{"formula": "VNi7", "sg": "Fm-3m", "xc": "SCAN+rVV10", "remark": "doubtful: it includes the strain energy of another functional's geometry", "formation enthalpy [eV atom⁻¹]": -0.05}
{"formula": "AgTi2", "sg": "I4/mmm", "case": "-2.25% [001] uniaxial strain, lateral dimensions fixed", "xc": "EAM (force field)", "total energy per atom referenced to zero strain [meV/atom]": 3.448, "uniaxial stress (+ tensile, − compressive) [GPa]": -2.861}
{"formula": "Br5ClCrCs2", "sg": "I4mm", "case": "spins antiparallel between neighbouring (001) planes", "xc": "r2SCAN", "cell volume per atom [Å3/atom]": 33.3}
{"formula": "Pd2SbSc", "sg": "P6_3/mmc", "xc": "HSE06", "formation enthalpy [eV atom⁻¹]": -1.00}
{"formula": "ClCu2I5Na4", "sg": "C2/m", "xc": "HSE06", "computed min. direct gap [eV]": 3.254, "hole eff. mass (directional harmonic avg.) [m_e]": 0.833}
{"formula": "Sb3Ga3N5As", "sg": "P3m1", "case": "on the lattice of In3Ga3N5As", "xc": "MS2", "D(E) averaged from about 0.4 eV below to about 0.4 eV above EF [states/eV per atom]": 0.295}
{"formula": "Cu5Pt3", "sg": "P4/mmm", "xc": "SevenNet-l3i5 (machine-learned potential)", "elastic constant C44 [GPa]": 86.42, "ν (Hill average)": 0.350, "polycrystalline longitudinal sound velocity [km s⁻¹]": 4.217, "shear sound speed (polycrystalline) [km s⁻¹]": 2.023, "elastic Debye temperature θD [K]": 284.9}
{"formula": "Mn (manganese)", "sg": "Im-3m", "case": "P = 10 GPa", "xc": "MS1", "D(E) averaged from about 0.2 eV below to about 0.2 eV above EF [states/eV per atom]": 1.450, "Fermi-surface average of vF [10⁵ m/s]": 4.483, "largest on-site spin moment [μB]": 0.001, "enthalpy difference with respect to the P63/mmc structure [meV/atom]": -24.15, "lab value": "Mn (γ) at ambient pressure: ordered moment 2.3 μB (for Mn, antiferromagnetic state)"}
{"formula": "P2TeSeS", "sg": "C2/m", "xc": "rev-vdW-DF2", "hole eff. mass (directional harmonic avg.) [m_e]": 0.354}
{"formula": "Au3Lu2Y", "sg": "P4/mmm", "case": "cell parameters taken from YSc2Au3", "xc": "PBEsol", "D(E) averaged from about 0.2 eV below to about 0.2 eV above EF [states/eV per atom]": 0.516}
{"formula": "CaNiN (calcium nickel nitride)", "sg": "P4/mmm", "case": "+0.8% strain applied along the [001] axis", "xc": "MACE-MPA-0 (machine-learned potential)", "cell volume per atom [Å3/atom]": 15.0, "lab value": "unstrained CaNiN (P42/mmc): volume 14.98 Å³/atom (diffraction)"}
{"formula": "Ge3Ti4V", "sg": "I4/mcm", "xc": "PET-OMAD-S (machine-learned potential)", "minimum optical phonon frequency ω_min at the Γ point (imaginary modes negative) [1/cm]": 104.4}
{"formula": "PtLi7", "sg": "Fm-3m", "case": "+1% biaxial strain in the (001) plane", "xc": "LDA", "cell volume per atom [Å3/atom]": 14.7}
{"formula": "Au3S3TeV", "sg": "R3m", "xc": "r2SCAN", "formation enthalpy [eV atom⁻¹]": -0.32}
{"formula": "Ag2Au7In2", "sg": "C2/m", "xc": "MACE-MPA-0 (machine-learned potential)", "G_VRH [GPa]": 11.17, "E_VRH [GPa]": 32.15, "ν (Hill average)": 0.439, "polycrystalline longitudinal sound velocity [km s⁻¹]": 2.735, "shear sound speed (polycrystalline) [km s⁻¹]": 0.901, "elastic Debye temperature θD [K]": 112.4}
{"formula": "Hf3TiO8", "sg": "Cmmm", "xc": "PBEsol+DMFT", "maximum dynamically screened moment of a d shell in the paramagnetic state [μB]": 0.000, "maximum short-time (τ = 0) d-shell moment [μB]": 1.137}
{"formula": "C2HfZr2", "sg": "Immm", "xc": "HSE06", "bulk modulus B [GPa]": 176}
{"formula": "VHfCN", "sg": "R3m", "xc": "LDA", "computed energy gap [eV]": 0.00}
{"formula": "Pb4SnSe2Te3", "sg": "Imm2", "case": "+4.5% biaxial strain in the (010) plane", "xc": "r2SCAN", "hole eff. mass (directional harmonic avg.) [m_e]": 0.206, "total energy per atom referenced to zero strain [meV/atom]": 26.49, "avg. in-plane stress (+ = tension) [GPa]": 2.584}
{"formula": "NSnY3", "sg": "Pm-3m", "xc": "PBEsol", "remark": "without LO-TO splitting", "highest Γ-point phonon frequency [1/cm]": 424}
{"formula": "HfFeIr2Co2Ga2", "sg": "P-4m2", "xc": "PET-OMat-S (machine-learned potential)", "remark": "doubtful: it relaxed to a cell whose proportions differ from the given one's by over 8%", "elastic constant C44 [GPa]": 98.27, "ν (Hill average)": 0.387, "polycrystalline longitudinal sound velocity [km s⁻¹]": 4.492, "shear sound speed (polycrystalline) [km s⁻¹]": 1.926, "elastic Debye temperature θD [K]": 269.1}
{"formula": "Ba3O8Rh2Sr", "sg": "P-3m1", "xc": "PBEsol+DMFT", "computed energy gap [eV]": 0.50}
{"formula": "bismuth-I", "case": "biaxial ε∥ = +2%, (10-10) plane", "xc": "PET-OMAD-S (machine-learned potential)", "cell volume per atom [Å3/atom]": 35.1, "lab value": "unstrained Bi (R-3m): volume 35.39 Å³/atom (diffraction)"}
{"formula": "beta-molybdenum digermanide", "sg": "I4/mmm", "case": "biaxial ε∥ = -2.4%, (100) plane", "xc": "WC", "cell volume per atom [Å3/atom]": 14.5, "lab value": "unstrained MoGe2 (Pnma): volume 15.65 Å³/atom (diffraction)"}